Simulation summary

Q: What does DFT-PBE give for AsCd₂EuSb [P3m1, trigonal] (1/1 SL)?
A: The formation energy is -0.56 eV per atom.

Task: estimate the rev-vdW-DF2 result for α-SnS [Pnma].
Answer: a-axis lattice constant 11.35 Å, unit cell dimension b 4.026 Å, length of lattice vector c 4.317 Å, mass density 5.079 g/cm^3, mean nearest-neighbor separation 2.648 Å and average distance between S and its 3 nearest neighbours 2.679 Å
Experiment gives SnS (Pnma) a = 11.19, b = 3.98, c = 4.33 Å (295 K, synchrotron powder XRD, on the paper's own axes) and a density of 5.22 g/cm³ (herzenbergite).

Task: estimate the DFT (LDA) result for AuGeLu [P6₃mc, hexagonal].
Answer: formation energy -0.84 eV per atom

Q: What does HSE06@PBE give for AlCdGaS₄ [I4̄, tetragonal] (1/1 SL)?
A: The theoretical band gap is 3.33 eV.